{"formula": "AgNbO3", "sg": "Pmc21", "xc": "r²SCAN", "G [GPa]": 47, "E [GPa]": 127}
{"formula": "tetragonal V2O3F", "sg": "P4/m", "xc": "r2SCAN+U", "G [GPa]": 36, "E [GPa]": 95}
{"formula": "orthorhombic WSi2", "sg": "C222", "experiment": "WSi2 (I4/mmm): shear modulus = 204 GPa; WSi2 (tetragonal, I4/mmm): Young's modulus = 438 GPa", "xc": "r²SCAN", "G [GPa]": 195, "E [GPa]": 458}
{"formula": "orthorhombic Ti2MnNi3Sb3", "sg": "Imm2", "xc": "r²SCAN", "G [GPa]": 67, "E [GPa]": 170}
{"formula": "triclinic Ti5WO13", "sg": "P-1", "xc": "r²SCAN", "G [GPa]": 90, "E [GPa]": 228}
{"formula": "LiAgSn2Si3As6", "sg": "I222", "xc": "r2SCAN+rVV10", "G [GPa]": 28, "E [GPa]": 67}
{"formula": "LiGaSiSe4", "sg": "I-4", "xc": "r2SCAN+rVV10", "G [GPa]": 20, "E [GPa]": 49}
{"formula": "monoclinic KAgTa2Si4O14", "sg": "P2_1", "xc": "r²SCAN", "G [GPa]": 56, "E [GPa]": 140}
{"formula": "orthorhombic Ni2AlB2", "sg": "Cmmm", "xc": "r²SCAN", "G [GPa]": 100, "E [GPa]": 258}
{"formula": "monoclinic ZrSeS2", "sg": "P2_1/m", "xc": "r2SCAN+rVV10", "G [GPa]": 27, "E [GPa]": 67}
{"formula": "Mn4Al4Si3", "sg": "I4/mmm", "xc": "r²SCAN", "G [GPa]": 123, "E [GPa]": 291}
{"formula": "rhombohedral BiMg2Sc3S8", "sg": "R-3m", "xc": "r²SCAN", "G [GPa]": 28, "E [GPa]": 75}
{"formula": "monoclinic Sr4SnTe5", "sg": "C2/m", "xc": "r2SCAN+rVV10", "G [GPa]": 23, "E [GPa]": 58}
{"formula": "orthorhombic CdAsP", "sg": "Pna2_1", "xc": "r2SCAN+rVV10", "G [GPa]": 26, "E [GPa]": 67}
{"formula": "tetragonal Ni3PtAl4", "sg": "P4/mmm", "xc": "r²SCAN", "G [GPa]": 65, "E [GPa]": 174}
{"formula": "orthorhombic Ca2Al3", "sg": "Fdd2", "xc": "r²SCAN", "G [GPa]": 30, "E [GPa]": 75}
{"formula": "monoclinic CuAgAsP3", "sg": "P2_1", "xc": "r2SCAN+rVV10", "G [GPa]": 37, "E [GPa]": 97}
{"formula": "Sc2TcCo", "sg": "Fm-3m", "xc": "r2SCAN+rVV10", "G [GPa]": 52, "E [GPa]": 136}
{"formula": "ZnGe2Se", "sg": "R3m", "xc": "r²SCAN", "G [GPa]": 41, "E [GPa]": 102}
{"formula": "LaScTe3", "sg": "Pnma", "xc": "r²SCAN", "G [GPa]": 24, "E [GPa]": 61}
{"formula": "tetragonal AgGaI4", "sg": "I-4", "xc": "LDA", "G [GPa]": 7, "E [GPa]": 19}
{"formula": "HfOSe", "sg": "P213", "xc": "r2SCAN+rVV10", "G [GPa]": 62, "E [GPa]": 164}
{"formula": "monoclinic Cs2CuVO5", "sg": "P2_1/m", "xc": "r2SCAN+U", "G [GPa]": 10, "E [GPa]": 26}
{"formula": "orthorhombic CaTa2O4", "sg": "Pbcm", "xc": "r²SCAN", "G [GPa]": 76, "E [GPa]": 199}
{"formula": "orthorhombic CuCrSnS3", "sg": "Pnma", "xc": "r2SCAN+rVV10", "G [GPa]": 33, "E [GPa]": 81}
{"formula": "orthorhombic ScNi2Cu2Zn", "sg": "Cmmm", "xc": "PBEsol", "G [GPa]": 63, "E [GPa]": 165}
{"formula": "1T-Li2NiO2", "xc": "r²SCAN", "G [GPa]": 81, "E [GPa]": 202}
{"formula": "monoclinic Ti3WC4", "sg": "C2/m", "xc": "PBEsol", "G [GPa]": 221, "E [GPa]": 533}
{"formula": "hexagonal Li5Ir4F", "sg": "P6_3/mmc", "xc": "r2SCAN+rVV10", "G [GPa]": 69, "E [GPa]": 179}
{"formula": "trigonal GaAl2C", "sg": "P3m1", "xc": "r²SCAN", "G [GPa]": 37, "E [GPa]": 96}
{"formula": "orthorhombic YScSi2O4N2", "sg": "Pbca", "xc": "r²SCAN", "G [GPa]": 94, "E [GPa]": 235}
{"formula": "triclinic In2GaAlSiTe4", "sg": "P1", "xc": "r²SCAN", "G [GPa]": 20, "E [GPa]": 50}